compound	space group	case	theory	remark	result	measured
NaAgClI	P4/mmm	-	BLYP	-	calculated energy band gap 0.24 eV	-
HfN	P63/mmc	at 10 GPa	DFT-PBEsol	-	lattice constant a 3.086 Å; c lattice constant 5.321 Å; density 14.57 g/cm3; mean NN distance 2.223 Å; shortest Hf–neighbor distance in the first coordination shell 2.223 Å; longest Hf–neighbour distance in the first coordination sphere 2.223 Å	HfN (NaCl type, Fm-3m) at ambient pressure: density = 13.8 g/cm³ (X-ray density)
rock-salt CdTe	Fm-3m	-	DFT-r2SCAN	-	average volume per atom 27.9 Å³ per atom	CdTe (F-43m): volume = 34.01 Å³/atom (diffraction)
InAlSb$_{2}$	P-4m2	at p = 2 GPa	CHGNet 0.3.0 (machine-learned potential)	doubtful: it relaxed to a cell whose proportions differ from the given one's by over 8%	average volume per atom 31.6 Å³ per atom	-
ZnTe	-	-	WC	-	electron effective mass 0.07 m₀	electron mass = 0.13 m_e
ZrMo2N3	Immm	-	WC	-	average volume per atom 10.6 Å³ per atom	-
Ta$_{2}$SiGe	Pmm2	uniaxial strain ε = +1% along [010]	DFT-r2SCAN	-	density of states within about 0.2 eV of the Fermi energy 0.332 states/eV per atom; average v$_{F}$ 7.356 10⁵ m/s; elastic strain energy 0.907 meV atom⁻¹; longitudinal stress in uniaxial tension (+) or compression (−) 1.729 GPa	-
RbGa3	I-4m2	-1.2% biaxial strain in the (100) plane	SevenNet-0+D3(BJ) (machine-learned potential)	-	average volume per atom 24.6 Å³ per atom	-
Sc$_{3}$AlN$_{4}$	Cmmm	-	DFT-PBEsol	-	minimum optical phonon frequency ω$_{min}$ at the Γ point (imaginary modes negative) 177.9 cm-1	-
AlTaO$_{4}$	Cm	ordered Cm structure with 50% unlike-atom pairs	DFT-PBE	-	density 5.744 g/cm3; mean NN distance 1.835 Å	AlTaO4 (alumotantite, Pbcn): density = 7.47 g/cm³
BaO	P63/mmc	-	DFT-PBE	-	density 5.056 g/cm3; mean NN distance 2.627 Å; lattice constant a 4.549 Å; c lattice constant 5.619 Å; minimum pair distance r$_{min}$ around Ba sites 2.627 Å	BaO (Fm-3m): density = 5.992 g/cm³
monoclinic Sn₂ZrGeS₄Se₄	C2	-	PET-OMAD-S (machine-learned potential)	-	average volume per atom 28.2 Å³ per atom	-
Cs2AgSbCl6	P4/mmm	P4/mmm order with 67% unlike pairs	DFT-PBEsol	-	density 3.956 g/cm3; mean NN distance 2.846 Å	-
RbCuTe	P4/nmm	(001)-plane biaxial strain: +1%	PBE+D3	-	elastic strain energy 0.738 meV atom⁻¹; average of the two in-plane principal stresses (tension taken as positive) 0.409 GPa	-
Cs2NaFe3F12	C2/m	-	PBE+U	-	net spin moment 0.28 μB per atom	-
CdBe4S4Te	R3m	-	DFT-PBE	-	heat of formation -0.76 eV per atom	-
cubic Laves phase NaPt$_{2}$	-	-	AM05	doubtful	density of states within about 0.2 eV of the Fermi energy 0.388 states/eV per atom	-
InGaNAs	R3m	-	DFT (LDA)	-	minimum optical phonon frequency ω$_{min}$ at the Γ point (imaginary modes negative) 45.18 cm-1	-
CsRbPb$_{2}$Br$_{6}$	P4/mmm	-	PBE+D3(BJ)	doubtful: it includes the strain energy of another functional's geometry	heat of formation -1.56 eV per atom	-
Hg$_{2}$NCl	R3m	at p = 2 GPa	DFT-PBE	-	average volume per atom 22.9 Å³ per atom	-
GeBi$_{2}$Te$_{4}$	R3m	(0001)-plane biaxial strain: +3%	HSEsol	doubtful: the step to a band edge, which was taken from another method's bands, may not hold here	calculated energy band gap 0.21 eV	unstrained GeBi2Te4 (R-3m): band gap = 0.23 eV
TiGeN2O	Cm	-	revPBE	-	calculated energy band gap 2.11 eV	-
Mo$_{2}$SSe$_{3}$	P3m1	(0001)-plane biaxial strain: +0.75%	PBE+D3(BJ)	doubtful	ε(0) 14.5	-
tetragonal Sr$_{3}$Ru$_{2}$O$_{7}$	-	uniaxial strain ε = -0.75% along [110]	DFT-PBE	-	lattice constant a 3.963 Å; c lattice constant 20.51 Å; density 5.951 g/cm3; mean NN distance 2.136 Å; shortest Sr–neighbor distance in the first coordination shell 2.462 Å; longest Sr–neighbour distance in the first coordination sphere 2.827 Å	unstrained Sr3Ru2O7 (I4/mmm): a = 3.89, c = 20.552 Å (diffraction)
VCrCl$_{6}$	-	2D form, uniaxially strained in-plane by -1%, normal to a shortest lattice vector	DFT-PBE	doubtful: the cells may differ in a second way, such as a distortion that only some of them made, so their differences needn't come from the stated change	elastic strain energy -3.952 meV atom⁻¹; in-plane uniaxial stress (+ tensile, − compressive) -0.212 N/m	-
BaPd2As2	P4/mmm	-	DFT-PBE	-	density of states within about 0.2 eV of the Fermi energy 0.386 states/eV per atom	-
L12 ThRh$_{3}$	-	-	DFT-PBEsol	without LO-TO splitting	ω$_{max}$(Γ) 181 cm-1	-
CsCl-type ScRu	-	uniaxial strain ε = -3.6% along [001]	WC	-	average volume per atom 15.7 Å³ per atom	unstrained ScRu (Pm-3m): volume = 16.43 Å³/atom (diffraction)
NaICl$_{2}$	R-3m	-	SCAN	-	electron effective mass 1.07 m₀	-
Ag6BiSbSe6	R3	-	GLLB-SC	-	calculated direct band gap 1.954 eV	-
InGa$_{3}$Se$_{4}$	P3m1	-	PBE0	-	calculated direct band gap 2.058 eV	-
As$_{2}$Se$_{3}$	-	2D form, uniaxial ε = -1.2% along the shortest lattice translation	DFT (LDA)	-	elastic strain energy 1.190 meV atom⁻¹; in-plane uniaxial stress (+ tensile, − compressive) -0.816 N/m	-